Calculated properties

Co2Pd2GeSi in P4mm was studied in HSE06 (remark: doubtful), where its formation energy equals -0.26 eV per atom.
Within PBEsol, Ba3ScMn2O9 in P-3m1 is found to have a V/N of 12.2 Å3/atom.
AsCl5 (arsenic pentachloride) in P6_3/mmc (on the lattice of SbCl5) was studied in LDA (remark: doubtful), where its mh* (harmonic average over directions) equals 3.429 m_0.
Within PET-OMat-S+D3(BJ) (machine-learned potential), β-mercuric sulfide (-3.6% uniaxial strain along [111], other dimensions held) is found to have an E_strained − E_unstrained of 9.375 meV atom⁻¹ and a stress along the uniaxial loading direction (positive for tension) of -3.238 GPa.
Co2Ti3Ge4 in C2/m was studied in PET-OMat-S (machine-learned potential), where its Voigt–Reuss–Hill shear modulus equals 59.79 GPa, its Young's modulus E in the Hill approximation equals 156.5 GPa, its Poisson's ratio νH in the Hill approximation equals 0.308, its vL (polycrystal) equals 5.614 km/s, its isotropic aggregate VS equals 2.954 km/s and its Debye temperature from elastic constants equals 400.0 K.
Within r2SCAN, CeCuCd in P-62m (remark: doubtful) is found to have a magnetization M of 0.33 μB/atom.
AgRbK2Cl4 in P2/m was studied in r2SCAN, where its calculated minimum direct band gap equals 3.506 eV.
CdTiO3 (cadmium titanium oxide) in Pnma was studied in GW (G0W0 from HSE06), where its calculated bandgap equals 3.86 eV. In the lab, it shows a band gap of 2.8 eV (powder, diffuse reflectance).
Within PET-OMat-S (machine-learned potential), Ti3Nb3Ir2 in Pmm2 is found to have a formation energy of -0.52 eV per atom.
RbLaS2 in R-3m was studied in r2SCAN, where its second-order elastic constant C13 equals 23.31 GPa, its second-order elastic constant C33 equals 61.28 GPa, its second-order elastic constant C44 equals 22.16 GPa, its Poisson's ratio νH in the Hill approximation equals 0.256, its vL (polycrystal) equals 4.293 km/s and its isotropic aggregate VS equals 2.458 km/s.
ordered GaTe0.5Se0.5 in Ima2 (+3% biaxial strain in the (001) plane) was studied in HSE06, where its V/N equals 26.9 Å3/atom.
Within PET-OMat-S (machine-learned potential), MoZn12 in Im-3 is found to have a V/N of 15.8 Å3/atom.